Compound & Space group & System & measured & Theory & Remark & Result \\
\hline
cubic LiNbOsSi & F$\bar{4}$3m, No. 216 & - & - & RPA@r2SCAN & - & heat of formation -0.46 eV/atom \\
rhombohedral SrLaPSe & R3m, No. 160 & -0.8% biaxial strain in the (0001) plane & - & vdW-DF2 & - & volume per atom 31.2 A^3/atom \\
monoclinic Y$_{4}$Hf$_{3}$ZrBi$_{4}$ & C2/m, No. 12 & - & - & DFT-PBEsol & - & B$_{0}$ 82 GPa \\
tetragonal Si$_{5}$CGe$_{4}$ & I$\bar{4}$m2, No. 119 & at 6 GPa & - & rMS-RPBEl & - & density of states within about 0.2 eV of the Fermi energy 0.041 states/eV per atom \\
tetragonal W$_{3}$ZrTi$_{2}$N$_{6}$ & P4/mmm, No. 123 & - & - & PET-OMat-S (machine-learned potential) & - & heat of formation -0.78 eV/atom \\
orthorhombic Pt$_{5}$IrSi$_{3}$ & Amm2, No. 38 & - & - & DFT-PBEsol & without LO-TO splitting & maximum zone-center phonon frequency (no LO-TO splitting) 413 1/cm \\
tetragonal Lu$_{2}$PdAg & P4/mmm, No. 123 & - & - & vdW-DF2 & - & volume per atom 23.1 A^3/atom \\
tetragonal BaCa$_{2}$LaNi & P4/mmm, No. 123 & - & - & DFT-r2SCAN & - & density of states within about 0.2 eV of the Fermi energy 0.859 states/eV per atom; intraband plasma frequency ω$_{p}$ (isotropic average) 2.259 eV; intraband plasma energy for polarisation parallel to the basal plane 2.034 eV; c-axis unscreened plasma energy 2.652 eV; (ρλ)_avg over directions 32.80 10⁻¹⁶ Ω m²; product of resistivity and electron mean free path in the ab plane 40.57 10⁻¹⁶ Ω m² \\
monoclinic Ag$_{3}$GaP$_{2}$O$_{8}$ & C2/m, No. 12 & - & - & DFT-r2SCAN & - & density ρ 5.860 g cm⁻³; avg. NN distance r$_{NN}$ 1.718 Å; cell parameter a 8.454 Å; b 5.277 Å; lattice parameter c 7.444 Å; ∠(a, c) of the conventional cell 95.50 ° \\
cubic BeO & F$\bar{4}$3m, No. 216 & +2% biaxial strain in the (110) plane & unstrained BeO (P63mc): volume 6.90 Å³/atom (diffraction) & SevenNet-0 (machine-learned potential) & - & volume per atom 7.2 A^3/atom \\
C49 HfSi$_{2}$ & Cmcm, No. 63 & at 16 GPa & - & AM05 & - & density of states within about 0.2 eV of the Fermi energy 0.188 states/eV per atom \\
orthorhombic Hf$_{2}$TiZr$_{6}$Ag$_{3}$ & Cmmm, No. 65 & +1.5% biaxial strain in the (001) plane & - & DFT-r2SCAN & - & density of states within about 0.4 eV of the Fermi energy 0.844 states/eV per atom; E$_{strain}$ 3.021 meV atom⁻¹; avg. in-plane stress (+ = tension) 1.441 GPa \\
tetragonal Ti$_{4}$Pt$_{4}$In$_{2}$BiSb & I$\bar{4}$, No. 82 & +4.5% uniaxial strain along [110], other dimensions held & - & r2SCAN+D3(BJ)-ATM & - & E$_{strain}$ 26.18 meV atom⁻¹; σ (uniaxial, tension positive) 8.963 GPa \\
monoclinic Ca$_{3}$Mg$_{3}$N$_{4}$ & C2, No. 5 & - & - & DFT (LDA) & doubtful & harmonic mean of the directional hole effective masses 0.645 m₀ \\
orthorhombic AgInC$_{4}$P$_{2}$N$_{2}$ & Cmm2, No. 35 & - & - & DD-PBE0 & - & calculated E$_{g}$^dir 6.041 eV \\
tetragonal Au$_{2}$CuSbSe$_{4}$ & I$\bar{4}$2m, No. 121 & at 1.5 GPa & - & MACE-MPA-0 (machine-learned potential) & without LO-TO splitting & maximum zone-center phonon frequency (no LO-TO splitting) 169 1/cm \\
MgHfF6 & R-3 & - & - & DFT-HSE06 & - & lowest zone-center optical phonon frequency (negative if imaginary) 31.10 1/cm \\
RbBaAgVSe4 & I-4 & - & - & r2SCAN+rVV10 & - & density of states within about 0.2 eV of the Fermi energy 0.278 states/eV per atom; spin polarization near the Fermi level 99.78 %; maximum local spin moment 1.141 μ_B \\
monoclinic Cd$_{3}$Zn$_{3}$S$_{2}$Te$_{4}$ & Cm, No. 8 & +1% biaxial strain in the (001) plane & - & DFT-r2SCAN & - & volume per atom 28.9 A^3/atom \\
LaYZn2In2 & P-3m1 & - & - & DFT-r2SCAN & - & B$_{0}$ 65 GPa \\
tetragonal Mg$_{2}$YPt$_{2}$ & I4/mmm, No. 139 & - & - & MACE-MPA-0 (machine-learned potential) & - & volume per atom 20.2 A^3/atom \\
rhombohedral Ca$_{3}$Sc$_{4}$O$_{9}$ & R$\bar{3}$, No. 148 & - & - & DFT-PBEsol & - & B$_{0}$ 144 GPa \\
rhombohedral AlBAs$_{2}$ & R3m, No. 160 & at 20 GPa & - & DFT-PBEsol & without LO-TO splitting & maximum zone-center phonon frequency (no LO-TO splitting) 740 1/cm \\
orthorhombic MgGePAs & I2$_{1}$2$_{1}$2$_{1}$, No. 24 & - & - & DFT-PBEsol & doubtful & ε$_{∞}$ (isotropic average) 10.87; direction-averaged n(0) 3.296 \\
CdZn4S5 & R3m & +1.8% shear strain between [0001] and [11-20] & - & PET-OMat-S (machine-learned potential) & - & E$_{strain}$ 0.542 meV atom⁻¹; τ 0.455 GPa \\
tetragonal HfZr$_{4}$Ag & P4/mmm, No. 123 & - & - & DFT-HSE06 & without LO-TO splitting & maximum zone-center phonon frequency (no LO-TO splitting) 189 1/cm \\
TiNbNi2Zn2 & P-3m1 & +1% uniaxial strain along [1-100] & - & DFT-r2SCAN & - & calculated band-gap energy 0.00 eV \\
monoclinic ScVO$_{4}$ & P2/c, No. 13 & -1.6% uniaxial strain along [010] & unstrained ScVO4 (I41/amd): optical gap 3.49 eV (77 K, lowest band of the luminescence excitation spectrum) & DFT-HSE06 & - & calculated band-gap energy 3.36 eV \\
hexagonal NbZn$_{2}$ & P6/mmm, No. 191 & - & - & DFT-r2SCAN & - & room-temperature resistivity 33.6 μΩ cm \\
trigonal CsTiO$_{6}$Cl & P312, No. 149 & - & - & DFT (LDA) & - & B$_{0}$ 73 GPa \\
tetragonal LaCo$_{2}$Ag & P4/mmm, No. 123 & - & - & SCAN+rVV10 & doubtful: it relaxed to a cell whose proportions differ from the given one's by over 8% & magnetic moment per atom 0.70 μ_B/atom \\
tetragonal YAg$_{3}$P & P4mm, No. 99 & on the lattice of YPt3P & - & WC & - & density of states within about 0.2 eV of the Fermi energy 0.373 states/eV per atom \\